When strontium aluminum zirconium oxide (SrAl₂ZrO₆) [R32, no. 155] (at 16 GPa) is calculated with HSE06@PBE, the computed smallest direct gap is 5.718 eV.

We ran optB88-vdW on PbGeSi₁₄ [P4̄2m, no. 111] (remark: doubtful: the gap is so narrow that the bands may be crossed or inverted) and found that its computed smallest direct gap is 0.112 eV.

We ran HSE06@PBE on ordered In₀.₅Ga₀.₅Te [P6̄m2, no. 187] and found that its computed smallest direct gap is 0.748 eV.

When B₆N₅P [Amm2, no. 38] is calculated with revPBE+D3(BJ), the computed smallest direct gap is 1.148 eV.

When indium gallium nitride (InGa₅N₆) [Cm, no. 8] (+1% biaxial strain in the (001) plane) is calculated with HSE06@PBE, the computed smallest direct gap is 2.148 eV.

We ran B3PW91 on BiAl₃AsSb [P3m1, no. 156] and found that its computed smallest direct gap is 0.882 eV.

When KGe₃P₃ [Pmc2₁, no. 26] (+2.4% biaxial strain in the (001) plane, other dimensions held) is calculated with DFT-PBE, the computed smallest direct gap is 1.249 eV.

We ran vdW-DF-cx on K2LaYTe4 [C2/m] and found that its computed smallest direct gap is 1.533 eV.

Experimentally, PbTe (rocksalt, Fm-3m) at ambient pressure has a smallest direct gap of 0.32 eV (300 K, direct). When rock-salt lead telluride [Fm3̄m, no. 225] (at 0.5 GPa) is calculated with HSE06@PBE, the computed smallest direct gap is 0.967 eV.

When cubic potassium hexachlorostannate (+2% uniaxial strain along [111], other dimensions held) is calculated with DFT-PBEsol, the computed smallest direct gap is 2.394 eV.

When Si5P6O25 [R-3] (+3.6% biaxial strain in the (0001) plane) is calculated with HSE06@PBE, the computed smallest direct gap is 7.232 eV.

In the lab, TiO2 (anatase, I41/amd) shows a smallest direct gap of 3.98 eV (experiment quoted from earlier work). We ran GW (G₀W₀@LDA) on titanium dioxide [P4₂/nmc, no. 137] and found that its computed smallest direct gap is 3.957 eV.

In the lab, HfO2 (phase not stated) shows a smallest direct gap of 5.9 eV. We ran DFT-PBE on tetragonal hafnium oxide and found that its computed smallest direct gap is 4.792 eV.

In experiments on Mg0.5Zn0.5O (alloy, P63mc), the band gap is 4.5 eV (film). When ordered Mg₀.₅Zn₀.₅O [R3̄m, no. 166] (+1.2% uniaxial strain along [0001]) is calculated with PBE0@PBE, the computed smallest direct gap is 5.156 eV.

We ran HSE06@PBE on lithium tantalum niobium oxide (Li₂TaNbO₆) [P4/m, no. 83] (at 6 GPa) and found that its computed smallest direct gap is 4.169 eV.

We ran DFT-PBE on In₂Sc₂BiYN₆ [C2, no. 5] (at 2 GPa) and found that its computed smallest direct gap is 1.437 eV.